TaVSn2Se8 [P-1, no. 2]; r²SCAN+D3(BJ); net magnetization 0.15 μB/atom
Heusler NbNi2Ga (110) surface [Fm-3m, no. 225], t_film = 8.4 Å; vdW-DF-cx; near-Fermi-level density of states (DOS, window half-width ≈ 0.2 eV) 0.783 states/eV per atom
MgScPd4Sn2 [R-3m, no. 166], neutral magnesium on the scandium site (Mg_Sc), 32 atoms per supercell; r2SCAN; average outward relaxation of the first-neighbor shell around the defect 0.002 Å; maximum atomic displacement in the host lattice 0.035 Å
LaPt2Au2 [Immm, no. 71]; optB88-vdW (remark: doubtful: it includes the strain energy of another functional's geometry); enthalpy of formation -0.62 eV atom⁻¹
NiCu4Al5 [P4/mmm], (101) surface, 8.7 Å film; r2SCAN; avg. NN distance r_NN 2.486 Å; film thickness measured between the outermost atomic centers 7.785 Å; minimum distance between any two atoms 2.430 Å
MgPb4S4Se (010) surface [C2/m, no. 12], t_film = 8.2 Å; r2SCAN; valence band maximum below the vacuum level 4.94 eV
VNi2Zn (110) surface [P4/mmm, no. 123], t_film = 9.0 Å; r²SCAN+rVV10; near-Fermi-level density of states (DOS, window half-width ≈ 0.2 eV) 0.716 states/eV per atom
scheelite-type calcium molybdate (101) surface [I4_1/a, no. 88], t_film = 14.2 Å; HSE06; surface energy σ 0.53 J m-2
AgCrP2S6 (silver chromium thiophosphate) [P2/c, no. 13]; r²SCAN+rVV10 (remark: not the ground state; doubtful); reciprocal of the direction-averaged inverse hole effective mass 1.984 m₀
MgZn3O4 (100) surface [Cmcm, no. 63], t_film = 7.8 Å; LDA (remark: doubtful: it includes the strain energy of another functional's geometry); surface energy σ 3.03 J m-2
Sr2Ca2Au [C2/m], Y substituting for Sr, 1 in 12; PBEsol (remark: doubtful: the cells may differ in a second way, such as a distortion that only some of them made, so their differences needn't come from the stated change); substitution energy 0.41 eV
MgY4AuZn2 [R-3m, no. 166], manganese replacing magnesium (Mn_Mg), 1 of 4 replaced; HSEsol; near-Fermi-level density of states (DOS, window half-width ≈ 0.4 eV) 0.557 states/eV per atom; spin polarisation of the electronic states near the Fermi level -0.11 %; total spin moment m_s of the cell 4.321 μ_B; largest on-site spin moment 4.672 μ_B
SiGe (010) surface [Cm, no. 8], 7.9 Å slab, dangling bonds saturated with H; PBEsol; valence band maximum below the vacuum level 4.56 eV
YScO3 (yttrium scandate) [R-3, no. 148]; HSE03+SOC; calculated electronic band gap 5.96 eV; vs experiment: YScO3 (amorphous): band gap = 6.0 eV (film)
YFeSi (100) surface [P4/nmm, no. 129], t_film = 8.0 Å; BEEF-vdW; near-Fermi-level density of states (DOS, window half-width ≈ 0.2 eV) 1.011 states/eV per atom; spin polarisation of the electronic states near the Fermi level -28.61 %; largest on-site spin moment 1.208 μ_B
Mn2Hg5, (100) film, about 10 Å thick, with Au for the outermost Hg; PBEsol; near-Fermi-level density of states (DOS, window half-width ≈ 0.2 eV) 0.590 states/eV per atom; spin polarisation of the electronic states near the Fermi level -33.93 %; largest on-site spin moment 3.932 μ_B
MgAu6Ge [P4/mmm, no. 123], tin replacing germanium (Sn_Ge), 1 of 4 replaced; HSE06; near-Fermi-level density of states (DOS, window half-width ≈ 0.4 eV) 0.289 states/eV per atom
Hf3Ti4CN6 [R3m], Sn substituting for Ti (site 3 of 4), 8.33% Sn; r2SCAN; unit-cell edge length a 3.126 Å; cell length c 53.17 Å; doped-site bond distance d_avg, averaged over the 6 nearest neighbours 2.177 Å; per-atom volume change ΔV/V_0 1.529 %
MnZrS3 [P2_1/m, no. 11]; PBEsol; near-Fermi-level density of states (DOS, window half-width ≈ 0.2 eV) 0.302 states/eV per atom; spin polarisation of the electronic states near the Fermi level 58.49 %; largest on-site spin moment 3.941 μ_B
Cs2LiAgBr3Cl [P4mm, no. 99]; MACE-MPA-0 (machine-learned potential) (remark: doubtful: the cell and its end members may not have kept one structure); excess enthalpy over a mechanical mixture of P4mm Cs2LiAgBr4 and P4mm Cs2LiAgCl4 -2.917 meV/atom
NbRuIr2 [P4/mmm, no. 123], silver replacing iridium (Ag_Ir), 1 of 16 replaced; BEEF-vdW; near-Fermi-level density of states (DOS, window half-width ≈ 0.4 eV) 0.703 states/eV per atom
Ra2YOsO6 [Fm-3m, no. 225], potassium replacing radium (K_Ra), 1 of 8 replaced; r2SCAN (remark: not the ground state); unit-cell edge length a 8.434 Å; doped-site bond distance d_avg, averaged over the 12 nearest neighbours 3.014 Å; per-atom volume change ΔV/V_0 -0.956 %
Ga5Al3Se4S4 [P3m1, no. 156]; PBE0; calculated largest spacing between adjacent energy levels near the Fermi level 2.332 eV; calculated occupied-unoccupied gap 2.332 eV
Ni7Al3 [C2/m]; r2SCAN; minimum distance between any two atoms 2.394 Å
FeNb2O6 [C2/m], (010) surface, 3.7 Å film; HSE06; valence band maximum below the vacuum level 5.83 eV
Y2Pd5Cu5 [Pmmm], Pt substituting for Pd (next to 4 Cu, 5 Pd and 3 Y), 1 in 10; r²SCAN-L; near-Fermi-level density of states (DOS, window half-width ≈ 0.4 eV) 0.331 states/eV per atom
TiSiGe [P2/c]; r²SCAN+rVV10 (remark: doubtful: it includes the strain energy of another functional's geometry); enthalpy of formation -0.47 eV atom⁻¹
LaAg2Si2 (100) surface [I4/mmm, no. 139], t_film = 8.5 Å; r2SCAN; vacuum work function 3.80 eV
ZnGeP2 [C2]; MACE-MPA-0 (machine-learned potential); mean atomic volume 20.6 Å3/atom; vs experiment: ZnGeP2 (I-42d): volume = 20.05 Å³/atom (diffraction)
Ba2HfTe4 [P2_1/m, no. 11], scandium replacing hafnium (Sc_Hf), 1 of 4 replaced; HSE06 (remark: doubtful: it includes the strain energy of another functional's geometry); substitution energy 0.19 eV
Pt2NiCu3 (001) surface [I4_1/amd, no. 141], t_film = 11.0 Å; HSE06 (remark: doubtful: it includes the strain energy of another functional's geometry); surface energy σ 1.76 J m-2
Bi2Se3 (bismuth(III) selenide) [R-3c, no. 167]; HSE06; calculated smallest direct gap 1.546 eV; vs experiment: Bi2Se3 (tetradymite type, R-3m): band gap = 0.28 eV